| Crystal | Symmetry | System | Functional | Remark | Result | lab value |
|---|---|---|---|---|---|---|
| Sn<sub>5</sub>Si | P-3m1 | - | PBE | - | volume per atom 34.1 Å³ per atom | - |
| L12 Pd<sub>3</sub>Au | Pm-3m | +1% (110) biaxial strain | PBE | doubtful | ⟨v<sub>F</sub>⟩ 2.449 10⁵ m/s | - |
| Ba2SbNbO6 | Amm2 | - | PBEsol | - | E<sub>f</sub> -2.55 eV atom⁻¹ | - |
| MnNiCl<sub>4</sub> | - | sheet | PBE | - | magnetization M 1.17 μ_B/atom | - |
| Fe<sub>2</sub>AgCo | Cmmm | - | PBEsol | - | E<sub>f</sub> 0.25 eV atom⁻¹ | - |
| SiO<sub>2</sub> | C2/c | - | PBEsol | - | volume per atom 14.9 Å³ per atom | volume 17.22 Å³/atom (diffraction) |
| Cu<sub>3</sub>SbSe<sub>4</sub> | I-42m | - | PBE | - | volume per atom 24.3 Å³ per atom | volume 22.59 Å³/atom (diffraction) |
| BaSr<sub>7</sub>Zn<sub>4</sub>S<sub>12</sub> | Pm | - | HSE06@PBE | - | calculated minimum direct band gap 3.403 eV | - |
| beta-Si<sub>3</sub>N<sub>4</sub> | P6<sub>3</sub>/m | ε_[1-100] = -1%, uniaxial | PBEsol+D3(BJ) | - | hole effective mass (harmonic mean over directions) 0.991 m_0; E<sub>strain</sub> 1.043 meV atom⁻¹; uniaxial stress σ (positive in tension) -3.059 GPa | - |
| SiGe | Pmna | - | PBEsol | - | volume per atom 21.4 Å³ per atom | - |
| Cs<sub>2</sub>SiF<sub>6</sub> | Fm-3m | - | PET-MAD-S 1.6 (machine-learned potential) | - | B<sub>0</sub> 20 GPa | - |
| HgBr<sub>2</sub> | - | sheet | PBE | - | E<sub>vac</sub> − E<sub>VBM</sub> 7.08 eV | - |
| AlGaN<sub>2</sub> | P3m1 | P = 3 GPa | HSE06 | - | calculated minimum direct band gap 4.015 eV | - |
| Ga<sub>2</sub>AlP<sub>3</sub> | Cm | ordered Cm structure with 39% unlike-atom pairs | PBE | - | calculated E<sub>gap</sub> 1.70 eV | - |
| Na3H6NbO7 | R3 | - | r²SCAN | doubtful: it includes the strain energy of another functional's geometry | E<sub>f</sub> -1.69 eV atom⁻¹ | - |
| GeO<sub>2</sub> | Fddd | - | HSE06@PBE | - | calculated E<sub>gap</sub> 4.91 eV | GeO2 (rutile, P42/mnm): band gap 4.68 eV (10 K, optical absorption) |
| Y6CoBr10 | P-1 | - | PBE | - | magnetization M 0.06 μ_B/atom | - |
| BiMnO2S | P4mm | - | MACE-MPA-0 (machine-learned potential) | doubtful: it relaxed to a cell whose proportions differ from the given one's by over 8% | volume per atom 16.4 Å³ per atom | - |
| Ga<sub>2</sub>Al<sub>2</sub>PAs<sub>3</sub> | P-4m2 | +0.5% (001) biaxial strain | PBEsol | - | hole effective mass (harmonic mean over directions) 0.184 m_0; E<sub>strain</sub> 0.396 meV atom⁻¹; mean in-plane stress σ<sub>∥</sub> (positive = tensile) 0.572 GPa | - |
| SrSnS<sub>2</sub> | P2<sub>1</sub>/c | - | LDA | - | ⟨d⟩ from the Sr site to its 6 NNs 2.956 Å | - |
| TaW<sub>2</sub> | Fmmm | - | EAM (force field) | - | volume per atom 16.4 Å³ per atom | - |
| CdSc<sub>2</sub>O<sub>4</sub> | Fd-3m | cell parameters taken from CdIn<sub>2</sub>O<sub>4</sub> | PBE | - | Voigt-Reuss-Hill Poisson ratio ν<sub>VRH</sub> 0.256; polycrystalline longitudinal sound velocity 6.276 km/s; polycrystalline transverse sound velocity 3.593 km/s; Debye temperature from elastic constants 487.2 K | - |
| Sr2HgCrS4 | P4/mmm | - | PBEsol | - | magnetization M 0.00 μ_B/atom | - |
| Sc4GaN5 | R3m | - | PBEsol | - | calculated E<sub>gap</sub> 2.46 eV | - |
| SnSSe | Cc | +1.6% uniaxial strain along [010] | r²SCAN | - | electron effective mass m* 0.33 m_0 | - |
| Mn3S2Se | I-4m2 | -3.6% biaxial strain in the (001) plane | LDA | not the ground state | calculated E<sub>gap</sub> 0.00 eV | - |
| CsTe<sub>2</sub>Se<sub>6</sub> | R-3m | - | AM05 | doubtful: it includes the strain energy of another functional's geometry | E<sub>f</sub> -0.10 eV atom⁻¹ | - |
| Ga<sub>2</sub>NP | P-3m1 | - | r²SCAN | - | average DOS within approximately ±0.2 eV of the Fermi level 0.311 states/eV per atom; ⟨v<sub>F</sub>⟩ 9.449 10⁵ m/s | - |
| GaBi | F-43m | cell parameters taken from GaSb | PBEsol | - | polycrystalline longitudinal sound velocity 3.449 km/s; polycrystalline transverse sound velocity 1.646 km/s; Debye temperature from elastic constants 180.4 K | - |
| hexagonal NiSe | P6<sub>3</sub>/mmc | - | AM05 | - | average DOS within approximately ±0.2 eV of the Fermi level 0.634 states/eV per atom | - |
| Mg<sub>2</sub>GeSiN<sub>4</sub> | I-4 | - | PBEsol | - | volume per atom 11.2 Å³ per atom | - |
| InGaAlAs<sub>3</sub> | Cm | - | PBEsol | - | volume per atom 24.4 Å³ per atom | - |